DFT results

We ran r2SCAN on Heusler MnCo2Sn (sheared by +1.12% between the [110] and [001] axes) and found that its net magnetic moment μ is 1.30 Bohr magnetons per atom. Measurements on unstrained MnCo2Sn (Fm-3m) find a saturation moment per atom of 1.27 μB (saturation magnetisation). When H1 Li1 Pr2 Se3 (Immm) is calculated with r2SCAN, the net magnetic moment μ is 0.57 Bohr magnetons per atom. We ran SCAN+rVV10 on Mg1 O3 V1 (Cmcm) (ε_[001] = -1%, uniaxial) and found that its net magnetic moment μ is 0.20 Bohr magnetons per atom. When ilmenite NiTiO3 (R-3) (-1.5% uniaxial strain along [0001], other dimensions held) is calculated with PBEsol (remark: not the ground state), the net magnetic moment μ is 0.40 Bohr magnetons per atom. When unstrained NiTiO3 (R-3) is measured, the saturation moment per atom is 0.446 μB (in a saturating field, 1.5 K, pulsed-field magnetisation). When Cs3 Cu1 F6 (P-1) (at 2 GPa) is calculated with r²SCAN+D3(BJ)-ATM, the net magnetic moment μ is 0.20 Bohr magnetons per atom. When Ge1 Mn2 (P63/mmc) (sheared by +4.5% between the [0001] and [11-20] axes) is calculated with HISS, the net magnetic moment μ is 2.95 Bohr magnetons per atom. When TiFeNiAl (F-43m) (+1.5% biaxial strain in the (001) plane) is calculated with LAK, the net magnetic moment μ is 0.25 Bohr magnetons per atom. When Ba1 O2 V1 (R-3m) is calculated with MS-B86bl (remark: not the ground state), the net magnetic moment μ is 0.71 Bohr magnetons per atom. We ran AK13 on KCoO2 (P4/nmm) (remark: not the ground state) and found that its net magnetic moment μ is 1.00 Bohr magnetons per atom. When FeCo2PdN (P4/mmm) (+2.25% shear strain between [110] and [001]) is calculated with SCAN, the net magnetic moment μ is 1.33 Bohr magnetons per atom. We ran LDA on CoAg7 (Fmmm) and found that its net magnetic moment μ is 0.00 Bohr magnetons per atom. When Dy1 Ru1 Si3 (I4mm) is calculated with PBEsol+SOC, the net magnetic moment μ is 0.93 Bohr magnetons per atom. We ran LDA on Mg1 Mn1 Pt2 (Cmmm) and found that its net magnetic moment μ is 1.07 Bohr magnetons per atom. We ran BEEF-vdW on Co3 Ir5 (P4/mmm) and found that its net magnetic moment μ is 0.53 Bohr magnetons per atom. When L12 MnPt3 (Pm-3m) is calculated with r2SCAN, the net magnetic moment μ is 1.16 Bohr magnetons per atom. Experiment gives MnPt3 (Pm-3m) a saturation moment per atom of 1.01 μB. We ran r2SCAN on F1 I3 Na2 V1 (Immm) and found that its net magnetic moment μ is 0.43 Bohr magnetons per atom.